HSE predicts that the (101) surface of Zr4RuRh in P4/mmm (9.4 Å film) has a calculated band gap of 0.00 eV.
HISS gives Au8In in I4/mmm a calculated band gap of 0.00 eV.
HSE predicts that the (110) face of RhNaK₂F₆ in Fm3̄m (5.9 Å thick film) has a calculated band gap of 4.35 eV.
HSE gives the (110) face of CuNiRu₂ in P4/mmm (7.2 Å thick film) a calculated band gap of 0.00 eV.
HSE predicts that the (100) face of Sn₄Cu in P4/nbm (9.4 Å thick film) has a calculated band gap of 0.00 eV.
HISS predicts that the (100) surface of La5NS4 in R-3m (13.6 Å film) has a calculated band gap of 0.00 eV.
r²SCAN gives Y₃PSb₂ in C2/m a calculated band gap of 0.00 eV.
HSE gives a (100) slab of Al₈Ru (approx. thickness: 13 Å, orientation: {110} (parent cubic basis), substitution: Co for outermost Al) a calculated band gap of 0.00 eV.
HISS gives In₂ZnLa₃ in P3̄m1 a calculated band gap of 0.00 eV.
HSE predicts that the (010) surface of CsGaCl3 in P-1 (19.9 Å film) has a calculated band gap of 5.03 eV.
GGA-PBEsol gives Al₂Ge₂O₇ in C2/c a calculated band gap of 3.54 eV.
HISS gives TbVO4 in I41/amd a calculated band gap of 4.34 eV.
HSE gives Pb₅SnS₃TeSe₂ in Cm a calculated band gap of 0.84 eV.
HISS gives the (010) face of Al₃Ag₄ in Cm (7.4 Å thick film) a calculated band gap of 0.00 eV.
r²SCAN gives the (010) face of NiPd₂Te₂ in Ibam (11.3 Å thick film) a calculated band gap of 0.00 eV.
HSE predicts that the (010) face of hafnia (HfO₂) in Pbcn (11.4 Å thick film) has a calculated band gap of 5.78 eV. Experimentally, bulk HfO2 (monoclinic, P21/c) has a band gap of 6.0 eV (approximate).
GGA-PBEsol gives Fe₃B₂ in Immm a calculated band gap of 0.00 eV.
GGA-PBEsol gives the (101) surface of Sc5RhAg4 in P4/mmm (13.0 Å film) a calculated band gap of 0.00 eV.
r²SCAN gives the (010) face of SnPb₅Te₆ in C2/m (13.6 Å thick film) a calculated band gap of 0.91 eV.
GGA-PBEsol predicts that Zr2NbPd in P4/mmm has a calculated band gap of 0.00 eV.
optPBE-vdW predicts that the (100) face of Pt₇ZrSi₂ in I4/mmm (7.9 Å thick film) has a calculated band gap of 0.00 eV.
r²SCAN gives the (11-20) surface of CaRuO3 in R-3c (5.5 Å film) (remark: doubtful: the cell isn't fully relaxed) a calculated band gap of 0.00 eV. In experiments on bulk CaRuO3 (Pnma), the band gap is 0 eV (a metal, no gap).
HSEsol predicts that the (100) face of Zn₃CuSr in Cmcm (9.0 Å thick film) has a calculated band gap of 0.00 eV.
HSE predicts that Cu₂Co₄NbTi₃ in Amm2 has a calculated band gap of 0.00 eV.
r²SCAN gives the (001) surface of Ru2CoAl2 in I4/mmm (14.0 Å film) a calculated band gap of 0.00 eV.
r²SCAN predicts that Al₂Ni₃Ru₂Si₃ in Amm2 has a calculated band gap of 0.00 eV.
HSE predicts that ordered Hf₀.₅Ti₀.₅Ag₅ in I4/mmm has a calculated band gap of 0.00 eV.
HISS gives SnSrS₂ in P2₁/m a calculated band gap of 0.99 eV.
LDA gives the (100) face of AuK₅Cl₄ in C2/m (12.9 Å thick film) a calculated band gap of 2.42 eV.
GGA-PBEsol gives the (101̄0) face of NiPtBa₆ in P3̄1c (13.2 Å thick film) a calculated band gap of 0.00 eV.
r²SCAN gives the (001) face of Zn₄Ag in Immm (13.6 Å thick film) a calculated band gap of 0.00 eV.
HSE03 predicts that Zn₂Ag in P6₃/mmc has a calculated band gap of 0.00 eV.